First-principles data

r²SCAN+rVV10 gives B$_4$MgO$_7$ (space group #31) a bulk modulus K of 112 GPa.
r²SCAN gives N$_7$NiTi$_6$ (space group #12) a bulk modulus K of 286 GPa.
r²SCAN+U predicts that ZnCoO2 (space group P3m1) has a bulk modulus K of 147 GPa.
r²SCAN+U predicts that LiO$_4$V$_2$ (space group #74) has a bulk modulus K of 124 GPa.
r²SCAN+U gives Cu$_3$Lu$_5$O$_{12}$ (space group #1) a bulk modulus K of 158 GPa.
r²SCAN predicts that KO$_3$V (space group #57) has a bulk modulus K of 33 GPa. In experiments on it, the bulk modulus is 84.7 GPa (single crystal, isothermal, linear P-V fit, single-crystal XRD).
r²SCAN+U gives tetragonal rutile O$_2$V a bulk modulus K of 264 GPa. In experiments on O2V (monoclinic M1, P21/c), the bulk modulus is 194 GPa (single crystal, 300 K, single-crystal XRD equation of state).
GGA-PBEsol predicts that Al$_3$CuLa (space group #107) has a bulk modulus K of 88 GPa.
r²SCAN gives Ba2Fe2O5 (space group Ama2) a bulk modulus K of 98 GPa.
r²SCAN+rVV10 gives Al$_2$MgSe$_4$ (space group #82) a bulk modulus K of 40 GPa.
r²SCAN gives CoRu$_3$Y$_2$ (space group #166) a bulk modulus K of 155 GPa.
r²SCAN predicts that Be6Al2O9 (space group P-31m) has a bulk modulus K of 211 GPa.
r²SCAN predicts that Ba$_2$HgSb$_2$ (space group #72) has a bulk modulus K of 33 GPa.
r²SCAN gives K3Mg3Mn2Zn7SbP8 (space group Cm) a bulk modulus K of 50 GPa.
r²SCAN+rVV10 gives alpha-SSn a bulk modulus K of 33 GPa. Experimentally, it has a bulk modulus of 36.6 GPa (synchrotron powder XRD under pressure).
r²SCAN predicts that As$_4$GaLiSi$_2$ (space group #82) has a bulk modulus K of 65 GPa.
r²SCAN gives TaNb3N4 (space group P-6m2) a bulk modulus K of 339 GPa.
r²SCAN+rVV10 gives AsBiSe$_2$Te (space group #160) a bulk modulus K of 35 GPa.
r²SCAN+U gives CuNdO$_3$ (space group #62) a bulk modulus K of 119 GPa.
r²SCAN predicts that P$_2$S$_6$Zr (space group #84) has a bulk modulus K of 25 GPa.
r²SCAN predicts that TaRu16Si15 (space group Pmmm) has a bulk modulus K of 278 GPa.
r²SCAN predicts that CeYO3 (space group Pnma) has a bulk modulus K of 144 GPa.
r²SCAN predicts that ThC (space group P63/mmc) has a bulk modulus K of 129 GPa. Experimentally, ThC (Fm-3m) has a bulk modulus of 125 GPa.
r²SCAN gives B$_{23}$Rh$_{24}$Si (space group #164) a bulk modulus K of 289 GPa.